CaZr2N3 (Pnma) by DFT-r2SCAN -> shear modulus of elasticity 150 GPa, modulus of elasticity in tension 359 GPa
stannite Cu2ZnGeSe4 (I-42m) by DFT-r2SCAN -> elongation of the Wulff shape 1, flatness of the Wulff construction 1.208, mean surface energy of the equilibrium morphology 0.45 J m⁻², E_form (5 nm NP) -0.357 eV per atom, equilibrium crystal shape (ECS) sphericity Ψ 0.96
double perovskite CaMnTi2O6 (P42mc) by r2SCAN+U -> magnetic moment per atom 0.00 Bohr magnetons per atom
zeta-dimanganese nitride (Pbcn), Si as a dilute alloying solute by DFT-r2SCAN -> enthalpy of solution of Si substituting for N 1.61 eV, N-site substitutional solution enthalpy of Si at solute saturation 2.94 eV, change in supercell volume on replacing one nitrogen atom with silicon 13.4 Å^3
TaRuSi (P-62m), spin-unpolarized by DFT-r2SCAN -> average volume per atom 14.6 Å³/atom
calcium metaantimonate (CaSb2O6) (P42/mnm), (201)-oriented surface by DFT-r2SCAN -> γ_surf 1.14 J m⁻²
V3Si (P42/n), (210) surface by DFT-r2SCAN (remark: perhaps lowered by a distortion) -> γ_surf 2.42 J m⁻²
SmGa (Fm-3m), (100)-oriented surface by DFT-r2SCAN -> γ_surf 0.82 J m⁻²
Lu4Al2O9 (P21/c), compare: mixture by BEEF-vdW against the same mixture relaxed again -> formation energy from competing phases (BEEF-vdW) 22 meV/atom
HoPtIn (P-62m), (30-32) surface by DFT-r2SCAN -> workfunction 3.77 eV
InMo3S3 (P63/m) by r2SCAN+rVV10 -> average volume per atom 19.9 Å³/atom
LiAg3In (P21/m) by DFT-r2SCAN -> shear modulus of elasticity 24 GPa, modulus of elasticity in tension 65 GPa
Ba2Cu5Si4 (C2/m) by DFT-r2SCAN -> ρ_calc 5.40 g/cm³, energy above the convex hull of competing phases 68 meV/atom, crystal binding energy relative to isolated atoms 4.10 eV per atom, electronic density of states at the Fermi level N(EF) 0.37 per eV per atom
In18TiMo2O36 (P1) by DFT-HSE06 -> calculated Eg 2.18 eV
lithium strontium orthosilicate (Li2SrSiO4) (P3121), (01-12)-oriented surface by DFT-r2SCAN -> γ_surf 1.08 J m⁻²
RbCu3S2 (P-3m1) by r2SCAN+rVV10 -> magnetic moment per atom 0.00 Bohr magnetons per atom
YTiSbO6 (P-31c) by DFT-r2SCAN -> magnetic moment per atom 0.00 Bohr magnetons per atom
L12 titanium trialuminide by DFT-r2SCAN -> average volume per atom 15.5 Å³/atom
BaSr2Ca2F10 (I4/mmm) by a hybrid's calculation of manganese's light (HSE06 ΔSCF on r2SCAN+U's structure, scaled to measurement) -> luminescence energy of divalent manganese 2.282 eV
Rb2VO3 (Cmce) by r2SCAN+U -> largest local moment 0.65 μ_B, magnetization 0.00 T, energy gain of the FM state over the most stable alternative spin configuration -49 meV per magnetic atom
CaCu3Sn4O12 (Im-3) by DFT-HSE06 (remark: the magnetic order is undecided) -> magnetic moment per atom 0.15 Bohr magnetons per atom
ScInSe3 (Cmc21) by DFT-r2SCAN -> ρ_calc 4.95 g/cm³, energy above the convex hull of competing phases 65 meV/atom, crystal binding energy relative to isolated atoms 4.07 eV per atom
Cs2Si2Se5 (C2/c) by r2SCAN+rVV10 -> magnetic moment per atom 0.00 Bohr magnetons per atom
Cd2SnSiP4 (I-4) by DD-RSH-CAM with spin-orbit coupling -> calculated Eg 1.96 eV